According to GGA-PBE, Sn2Cu (Fm-3m) has a polycrystalline longitudinal sound velocity of 3.452 km s⁻¹, an isotropic aggregate V_S of 1.437 km s⁻¹ and a Θ_D (elastic) of 170.0 K.
At the PET-MAD-S 1.6 (machine-learned potential) level, AuInSSe (R3m) (at 6 GPa) shows a V/N of 19.7 A^3/atom.
According to GGA-PBE, Ta6TiSiC4 (P-6m2) has a ΔE_f of -0.52 eV/atom.
At the PET-MAD-S 1.6 (machine-learned potential) level, cubic Laves phase NaAu2 (-0.5% biaxial strain in the (001) plane) (remark: without LO-TO splitting) shows a highest-frequency Γ mode without LO–TO splitting of 200 cm-1.
According to MACE-MPA-0 (machine-learned potential), IrPtO4 (Cmmm) (+1% uniaxial strain along [100]) has a strain-induced change in total energy of 0.946 meV atom⁻¹ and a σ_uniaxial (tensile > 0) of 2.668 GPa.
At the GFN1-xTB (tight binding) level, Ga3PAs2 (P3m1) shows a bulk elastic modulus of 61 GPa.
According to PBE+U, Li4Mn3NiO8 (C2/m) has a length of lattice vector a of 10.13 Å, a lattice parameter b of 5.989 Å, a cell parameter along the c axis of 6.003 Å and a conventional unit-cell parameter β of 125.8 °.
According to GGA-PBEsol, CuAg2TeS3Br (Cm) (remark: doubtful) has a directionally averaged hole effective mass (harmonic mean) of 1.049 m0.
According to GGA-PBE, Nb (Im-3m) has a near-Fermi-level density of states (DOS, window half-width ≈ 0.2 eV) of 1.534 states/eV per atom, an average Fermi velocity of 5.522 10⁵ m/s, a G_H of 31.30 GPa, a VRH Young's modulus of 88.50 GPa, an elastic stiffness coefficient c11 of 250.9 GPa and an elastic stiffness coefficient c12 of 131.3 GPa. In experiments on it, the shear modulus is 38.25 GPa (polycrystal, averaged literature data, extrapolated to 0 K with empirical linear temperature law), the Young's modulus is 100 GPa (bcc), the C11 is 246.5 GPa (bcc, single crystal, 300 K) and the C12 is 134.5 GPa (bcc).
According to GFN1-xTB (tight binding), InN (F-43m) has a V/N of 17.4 A^3/atom. In the lab, InN (P63mc) shows a volume of 15.39 Å³/atom (diffraction).
At the WC level, Hf3CN (R-3) (remark: doubtful: it includes the strain energy of another functional's geometry) shows a ΔE_f of -1.12 eV/atom.
At the EAM (force field) level, Ta4Co7Cu (C2/m) shows a V/N of 13.1 A^3/atom.
According to SevenNet-0 (machine-learned potential), Y2Si3P4O3 (P-421m) (remark: without LO-TO splitting) has a highest-frequency Γ mode without LO–TO splitting of 759 cm-1.
At the GGA-PBEsol level, Sn2GeSiO8 (C2/m) shows a V/N of 10.3 A^3/atom.
At the GGA-PBE level, Pb2ZrTiO6 (R3m) (-1% biaxial strain in the (0001) plane) shows a calculated bandgap energy of 2.66 eV.
According to MACE-MPA-0 (machine-learned potential), CsYNi4As4 (C2/m) has a ΔE_f of -0.53 eV/atom.
At the r²SCAN level, AuAg9In2 (Cmmm) (+0.8% uniaxial strain along [100]) (remark: doubtful) shows a strain-induced change in total energy of 0.437 meV atom⁻¹.
At the r²SCAN level, TaW2N3 (P-6m2) (-1% uniaxial strain along [0001]) shows a near-Fermi-level density of states (DOS, window half-width ≈ 0.4 eV) of 0.369 states/eV per atom.
At the GGA-PBE level, AuCu3-type YSn3 shows a G_H of 17.07 GPa, a VRH Young's modulus of 46.56 GPa, an elastic stiffness coefficient c11 of 68.75 GPa, an elastic stiffness coefficient c12 of 51.23 GPa, an elastic stiffness coefficient c44 of 26.62 GPa and a ħω_p (directional average) of 7.275 eV.
At the PBE+D3 level, Cu2InAlTe4 (I-4) shows a lowest optical phonon frequency at Γ (imaginary shown as negative) of 24.26 cm-1.
According to GGA-PBEsol, ordered W0.5Mo0.5O3 (P4cc) (-0.75% uniaxial strain along [001]) has a length of lattice vector a of 5.219 Å, a cell parameter along the c axis of 7.873 Å, a density of 5.820 g/cc, an average nearest-neighbor distance of 1.819 Å, a shortest W–neighbor distance in the first coordination shell of 1.770 Å and a distance from W to its farthest first-shell neighbor of 1.902 Å.
At the LDA level, Ge3C (Cm) shows a near-Fermi-level density of states (DOS, window half-width ≈ 0.2 eV) of 0.101 states/eV per atom.
According to optB88-vdW, δ′-NbN (P63/mmc) has a ΔE_f of -1.26 eV/atom. Measurements on NbN (phase not stated) find a formation enthalpy of -236.4 kJ/mol (298.15 K).
At the r2SCAN+D3(BJ) level, fcc Sb (Fm-3m) shows a V/N of 26.5 A^3/atom. In experiments on Sb (Fm-3m), the volume is 24.49 Å³/atom (diffraction).